Calculated properties

formula; symmetry; system; expt.; functional; remark; result
EuAgTeF; P4/nmm, No. 129; -; -; SevenNet-l3i5 (machine-learned potential); -; "c44 17.31 GPa; ν_VRH 0.326; longitudinal sound velocity vl (polycrystalline) 3.016 km s⁻¹; S-wave velocity of the polycrystalline material 1.532 km s⁻¹; ΘD (elastic) 180.4 K"
ordered HgSn0.5Ge0.5P2; I-4, No. 82; -; -; GGA-PBEsol; -; "c44 44.99 GPa; ν_VRH 0.292; longitudinal sound velocity vl (polycrystalline) 4.283 km s⁻¹; S-wave velocity of the polycrystalline material 2.322 km s⁻¹; ΘD (elastic) 269.0 K"
Sc2Cd; I4/mmm, No. 139; -; -; MACE-MPA-0 (machine-learned potential); -; "c44 55.69 GPa; ν_VRH 0.262; longitudinal sound velocity vl (polycrystalline) 4.287 km s⁻¹; S-wave velocity of the polycrystalline material 2.434 km s⁻¹; ΘD (elastic) 281.6 K"
In4B3P6Sb; R3m, No. 160; -; -; GGA-PBEsol; -; "c44 36.80 GPa; ν_VRH 0.287; Vickers hardness predicted by an empirical model 6.061 GPa; longitudinal sound velocity vl (polycrystalline) 5.343 km s⁻¹; S-wave velocity of the polycrystalline material 2.920 km s⁻¹; ΘD (elastic) 356.3 K"
CoNi2In4; R-3m, No. 166; -; -; MACE-MPA-0 (machine-learned potential); -; "c44 34.25 GPa; ν_VRH 0.350; longitudinal sound velocity vl (polycrystalline) 3.613 km s⁻¹; S-wave velocity of the polycrystalline material 1.736 km s⁻¹; ΘD (elastic) 217.5 K"
VCrC; P-31m, No. 162; -; -; SevenNet-l3i5 (machine-learned potential); -; "c44 79.08 GPa; ν_VRH 0.359; longitudinal sound velocity vl (polycrystalline) 7.457 km s⁻¹; S-wave velocity of the polycrystalline material 3.495 km s⁻¹; ΘD (elastic) 535.5 K"
Ge4SO7; R3, No. 146; -; -; MACE-MPA-0 (machine-learned potential); -; "c44 101.1 GPa; ν_VRH 0.341; longitudinal sound velocity vl (polycrystalline) 6.812 km s⁻¹; S-wave velocity of the polycrystalline material 3.344 km s⁻¹; ΘD (elastic) 513.0 K"
Nb4TiC3; P63/mmc, No. 194; -; -; MACE-MPA-0 (machine-learned potential); -; "c44 65.77 GPa; ν_VRH 0.344; longitudinal sound velocity vl (polycrystalline) 7.160 km s⁻¹; S-wave velocity of the polycrystalline material 3.490 km s⁻¹; ΘD (elastic) 493.2 K"
VPd5Si; P4/mmm, No. 123; -; -; PET-OMat-S (machine-learned potential); -; "c44 80.82 GPa; ν_VRH 0.324; longitudinal sound velocity vl (polycrystalline) 5.232 km s⁻¹; S-wave velocity of the polycrystalline material 2.671 km s⁻¹; ΘD (elastic) 360.4 K"
cobalt antimonate; P-31m, No. 162; -; CoSb2O6 (P42/mnm): ordered moment 3.3 μB (for Co, give or take 0.2, extrapolated to 0 K, by neutron diffraction); N12; -; "c44 49.55 GPa; highest spin magnetic moment among all atomic sites 2.573 μ_B; ν_VRH 0.315; longitudinal sound velocity vl (polycrystalline) 5.859 km s⁻¹; S-wave velocity of the polycrystalline material 3.043 km s⁻¹; ΘD (elastic) 451.7 K"
In5AlP3Sb3; P3m1, No. 156; -; -; GGA-PBEsol; -; "c44 22.14 GPa; ν_VRH 0.299; Vickers hardness predicted by an empirical model 3.748 GPa; longitudinal sound velocity vl (polycrystalline) 4.138 km s⁻¹; S-wave velocity of the polycrystalline material 2.214 km s⁻¹; ΘD (elastic) 239.8 K"
Hf4MnPd3; P4/mmm, No. 123; keeping the Ti4MnPd3 lattice; -; r²SCAN; -; c44 105.6 GPa
RbK5P2; P3m1; -; -; PET-OMat-S (machine-learned potential); -; "c44 5.07 GPa; ν_VRH 0.320; longitudinal sound velocity vl (polycrystalline) 3.235 km s⁻¹; S-wave velocity of the polycrystalline material 1.666 km s⁻¹; ΘD (elastic) 166.4 K"
CsAgC2; P42/mmc, No. 131; -; -; PET-OMat-S+D3(BJ) (machine-learned potential); -; "c44 0.49 GPa; ν_VRH 0.306"
BaLuTe2Br; P4/mmm; -; -; PET-MAD-S 1.6 (machine-learned potential); -; "c44 12.13 GPa; ν_VRH 0.288; longitudinal sound velocity vl (polycrystalline) 3.355 km s⁻¹; S-wave velocity of the polycrystalline material 1.831 km s⁻¹; ΘD (elastic) 183.8 K"
Pb3Mg2Se5; R-3m, No. 166; -; -; MACE-MPA-0 (machine-learned potential); -; "c44 33.99 GPa; ν_VRH 0.291; longitudinal sound velocity vl (polycrystalline) 3.498 km s⁻¹; S-wave velocity of the polycrystalline material 1.900 km s⁻¹; ΘD (elastic) 212.3 K"
Fe4Ni5; I4/mmm, No. 139; -; -; GGA-PBEsol; doubtful: the cell is unstable against strain in DFT; "c44 112.1 GPa; ν_VRH 0.341; longitudinal sound velocity vl (polycrystalline) 5.936 km s⁻¹; S-wave velocity of the polycrystalline material 2.919 km s⁻¹; ΘD (elastic) 441.6 K"
MoCo3Si5; I-4m2; -; -; GFN1-xTB (tight binding); -; "c44 56.61 GPa; ν_VRH 0.355; longitudinal sound velocity vl (polycrystalline) 6.552 km s⁻¹; S-wave velocity of the polycrystalline material 3.107 km s⁻¹; ΘD (elastic) 427.7 K"
Fe3PtNi12; P4/mmm, No. 123; -; -; EAM (force field); -; "c44 116.6 GPa; ν_VRH 0.319; longitudinal sound velocity vl (polycrystalline) 5.172 km s⁻¹; S-wave velocity of the polycrystalline material 2.666 km s⁻¹; ΘD (elastic) 397.8 K"
Ta5Sn2C3; R-3m, No. 166; -; -; PET-OMat-S (machine-learned potential); -; "c44 99.83 GPa; ν_VRH 0.297; longitudinal sound velocity vl (polycrystalline) 4.760 km s⁻¹; S-wave velocity of the polycrystalline material 2.557 km s⁻¹; ΘD (elastic) 346.1 K"
Sc4PdAu2Ga; R-3m, No. 166; -; -; MACE-MPA-0 (machine-learned potential); -; "c44 30.82 GPa; ν_VRH 0.311; longitudinal sound velocity vl (polycrystalline) 3.973 km s⁻¹; S-wave velocity of the polycrystalline material 2.081 km s⁻¹; ΘD (elastic) 258.5 K"
CaRh3Ga2; P6/mmm, No. 191; -; -; PET-MAD-S 1.6 (machine-learned potential); -; "c44 71.81 GPa; ν_VRH 0.285; longitudinal sound velocity vl (polycrystalline) 5.320 km s⁻¹; S-wave velocity of the polycrystalline material 2.916 km s⁻¹; ΘD (elastic) 375.4 K"
Cd5Hg2Se7; R3m; -; -; PET-MAD-S 1.6 (machine-learned potential); -; "c44 12.58 GPa; ν_VRH 0.362; longitudinal sound velocity vl (polycrystalline) 3.292 km s⁻¹; S-wave velocity of the polycrystalline material 1.531 km s⁻¹; ΘD (elastic) 166.9 K"
Mg2PtAl; P63/mmc, No. 194; -; -; PET-OMat-S (machine-learned potential); -; "c44 49.34 GPa; ν_VRH 0.261; longitudinal sound velocity vl (polycrystalline) 5.028 km s⁻¹; S-wave velocity of the polycrystalline material 2.858 km s⁻¹; ΘD (elastic) 361.2 K"
Mn5Fe4Ni; P4/mmm, No. 123; -; -; PET-OMat-S (machine-learned potential); -; "c44 114.8 GPa; ν_VRH 0.307; longitudinal sound velocity vl (polycrystalline) 5.716 km s⁻¹; S-wave velocity of the polycrystalline material 3.017 km s⁻¹; ΘD (elastic) 447.0 K"
ordered CsLaTe0.5Se1.5; P3m1, No. 156; -; -; SevenNet-l3i5 (machine-learned potential); -; "c44 12.20 GPa; ν_VRH 0.290; longitudinal sound velocity vl (polycrystalline) 2.973 km s⁻¹; S-wave velocity of the polycrystalline material 1.618 km s⁻¹; ΘD (elastic) 158.8 K"
Eu2Au4GaGe3; P-4m2, No. 115; -; -; MACE-MPA-0 (machine-learned potential); -; "c44 24.29 GPa; ν_VRH 0.376; longitudinal sound velocity vl (polycrystalline) 3.152 km s⁻¹; S-wave velocity of the polycrystalline material 1.406 km s⁻¹; ΘD (elastic) 169.5 K"
ordered AlP0.8As0.2; R-3m, No. 166; -; -; MACE-MPA-0 (machine-learned potential); -; "c44 50.87 GPa; ν_VRH 0.287; longitudinal sound velocity vl (polycrystalline) 6.855 km s⁻¹; S-wave velocity of the polycrystalline material 3.745 km s⁻¹; ΘD (elastic) 487.1 K"
MgAuSb; P63mc, No. 186; -; -; MACE-MPA-0 (machine-learned potential); -; "c44 6.98 GPa; ν_VRH 0.405; longitudinal sound velocity vl (polycrystalline) 2.798 km s⁻¹; S-wave velocity of the polycrystalline material 1.119 km s⁻¹; ΘD (elastic) 132.0 K"
Ti5WMn4; P4/mmm, No. 123; -; -; MACE-MPA-0 (machine-learned potential); -; "c44 42.60 GPa; ν_VRH 0.359; longitudinal sound velocity vl (polycrystalline) 5.488 km s⁻¹; S-wave velocity of the polycrystalline material 2.571 km s⁻¹; ΘD (elastic) 359.1 K"
CaAgPb2; P4/nmm, No. 129; -; -; r²SCAN; -; "c44 9.06 GPa; ν_VRH 0.361; longitudinal sound velocity vl (polycrystalline) 2.673 km s⁻¹; S-wave velocity of the polycrystalline material 1.246 km s⁻¹; ΘD (elastic) 139.8 K"
BaPbPCl; R3m; -; -; PET-MAD-S 1.6 (machine-learned potential); -; "c44 8.08 GPa; ν_VRH 0.248; longitudinal sound velocity vl (polycrystalline) 2.526 km s⁻¹; S-wave velocity of the polycrystalline material 1.463 km s⁻¹; ΘD (elastic) 150.8 K"